Simulation summary

Within PBEsol, a (010)-oriented slab of Nb₂C (film thickness ~8 Å) is found to have a near-Fermi-level density of states (DOS, window half-width ≈ 0.2 eV) of 0.713 states/eV per atom. SrIn₂Ge₂O₈ (space group P3̄, no. 147) was studied in rev-vdW-DF2, where its mh* (harmonic average over directions) equals 6.462 m_e. LaRuCo₂ (space group R3m, no. 160) was studied in HSE06, where its theoretical E_gap equals 0.00 eV. Within HSE06, SrPd₂P₄ (space group I4/mmm, no. 139) is found to have a theoretical E_gap of 0.00 eV. A neutral zirconium vacancy (V_{Zr}) in Zr₃Co₂PdAl₃ (space group P31m, no. 157) (27-atom supercell) was studied in r2SCAN, where its near-Fermi-level density of states (DOS, window half-width ≈ 0.4 eV) equals 0.681 states/eV per atom. A rhodium-on-copper substitution (Rh_{Cu}) in CuBS₂ (space group I4̄2d, no. 122) (1/8 substitution) was studied in r2SCAN, where its unit cell dimension a equals 5.046 Å, its unit-cell parameter c equals 8.866 Å, its ⟨dNN⟩ (dopant site, 4-fold coordination) equals 2.268 Å and its ΔV_atom/V_atom equals 0.374 %. LaHf₂Ir₂ (space group I4/mmm, no. 139) was studied in TASK, where its near-Fermi-level density of states (DOS, window half-width ≈ 0.4 eV) equals 0.747 states/eV per atom. Within r2SCAN, Ag₂La₄HgSn (space group Pmmm, no. 47) is found to have a crystallographic density Dx of 7.792 g/cc, an average nearest-neighbour interatomic distance of 3.338 Å, a unit cell dimension a of 3.825 Å, a lattice constant b of 7.723 Å, a unit-cell parameter c of 7.867 Å and an average distance from Ag to its 14 nearest neighbors of 3.558 Å. Within r2SCAN, an indium-on-tin substitution (In_{Sn}) (next to 2 Si and 2 Sn) in Sn₂GeSi₁₁ (space group P1, no. 1) (1/4 substitution) is found to have a ΔE_sub of -0.23 eV. A neutral silicon vacancy (V_{Si}) in CaAlSiN₃ (space group P2₁, no. 4) (36-atom cell, chemical potentials of the pure elements) was studied in PBEsol, where its ΔEf equals 11.77 eV. Within PBEsol, a gallium-on-silicon substitution (Ga_{Si}) (next to 4 Ni and 6 V) in VNiSi (space group P3m1, no. 156) (1/12 substitution) is found to have a near-Fermi-level density of states (DOS, window half-width ≈ 0.4 eV) of 0.738 states/eV per atom, a near-EF spin polarization of -0.89 %, a net magnetic moment of the simulation cell (spin only) of 3.374 μB and a maximum local spin moment of 0.384 μB. Within PBEsol, B₅N₄P (space group I4̄, no. 82) is found to have a theoretical E_gap of 3.00 eV. ordered Hf₀.₆₂₅Zr₀.₃₇₅C (space group P3m1, no. 156) was studied in HSE06, where its near-Fermi-level density of states (DOS, window half-width ≈ 0.4 eV) equals 0.156 states/eV per atom. Within HSE06, the (100) surface of Ca2Sc2Sb2P (space group I4/mmm) (12.1 Å film) is found to have a near-Fermi-level density of states (DOS, window half-width ≈ 0.2 eV) of 0.368 states/eV per atom. Within r2SCAN, Pd₃PtSi₄ (space group Pm, no. 6) is found to have a near-Fermi-level density of states (DOS, window half-width ≈ 0.4 eV) of 0.258 states/eV per atom, an isotropic shear modulus μ (Hill approximation) of 73.96 GPa, an E_Hill of 193.6 GPa, an E_mix (ref. PtSi and PdSi, both Pnma) of -6.531 meV/atom, a Poisson's ratio (Voigt–Reuss–Hill average) of 0.309 and a longitudinal sound velocity vl (polycrystalline) of 5.527 km/s. Within sX-LDA, Sr₂Zn₃ (space group Cmce, no. 64) is found to have a near-Fermi-level density of states (DOS, window half-width ≈ 0.2 eV) of 0.529 states/eV per atom. Within v2-sregTM, a (0 0 1)-oriented surface of ZrIr₂Si (space group Cmcm, no. 63) (d_slab = 3.4 Å) is found to have a near-Fermi-level density of states (DOS, window half-width ≈ 0.2 eV) of 1.516 states/eV per atom. Cs₃H₂F (space group Immm, no. 71) was studied in BLYP (remark: doubtful), where its electron effective mass equals 0.82 m_e. A (1 0 0)-oriented surface of ordered Cd₀.₅Zn₀.₅S (space group P4̄m2, no. 115) (d_slab = 5.9 Å) was studied in PBEsol, where its electron affinity equals 3.93 eV. Within HSE12, a (112̄0)-oriented surface of LiNbO3-type LiReO₃ (d_slab = 10.1 Å) (remark: doubtful: it includes the strain energy of another functional's geometry) is found to have a surface energy γ of 0.89 J/m2. Within MACE-MPA-0 (machine-learned potential), NbW3 (space group Immm) is found to have a formation energy of -0.05 eV per atom. A hydrogen-on-nitrogen substitution (H_{N}) in NaCl-type MnN (1/16 substitution) was studied in r2SCAN (remark: not the ground state), where its unit cell dimension a equals 4.186 Å, its ⟨dNN⟩ (dopant site, 6-fold coordination) equals 2.117 Å and its ΔV_atom/V_atom equals -0.641 %. Within HSE06, the (100) surface of LaVNiP2 (space group I-4m2) (3.8 Å film) is found to have a theoretical E_gap of 0.89 eV. La3MoO6 (space group R-3) was studied in r2SCAN (remark: not the ground state), where its maximum local spin moment equals 2.014 μB. Within PBEsol, Rb₂K₂BeAs₂ (space group R3̄m, no. 166) is found to have a mh* (harmonic average over directions) of 1.645 m_e, an isotropic shear modulus μ (Hill approximation) of 6.39 GPa, an E_Hill of 16.96 GPa, a single-crystal elastic constant C11 of 28.49 GPa and a single-crystal elastic constant C12 of 10.25 GPa. In₃NP₂ (space group Cm, no. 8) was studied in HSE06, where its theoretical E_gap (HOMO-LUMO) equals 0.142 eV. Within r2SCAN+D3(BJ), PbO (space group P4/nmm, no. 129) is found to have an atomic volume of 20.1 Å3/atom. In experiments on it, the volume is 19.65 Å³/atom (30 K, diffraction). Al₅GaNP₃As₂ (space group Pm, no. 6) was studied in PET-MAD-S 1.6 (machine-learned potential), where its longitudinal sound velocity vl (polycrystalline) equals 6.741 km/s, its transverse acoustic velocity vT in polycrystalline form equals 3.899 km/s and its Debye temperature (elastic) equals 480.6 K. Bi substituting for Sc (8-fold site) in Sc5Si3 (space group P63/mcm) (10% Bi) was studied in PBEsol, where its near-Fermi-level density of states (DOS, window half-width ≈ 0.4 eV) equals 0.722 states/eV per atom. tetragonal Cu₂CdGeSe₄ was studied in LAK, where its theoretical E_gap (HOMO-LUMO) equals 0.431 eV. Within r2SCAN-L, Ti₂Si (space group P31m, no. 157) is found to have a near-Fermi-level density of states (DOS, window half-width ≈ 0.4 eV) of 0.699 states/eV per atom. Within rMS-RPBEl, CaMg5Ag2 (space group Immm) (remark: doubtful: it includes the strain energy of another functional's geometry) is found to have a formation energy of -0.16 eV per atom.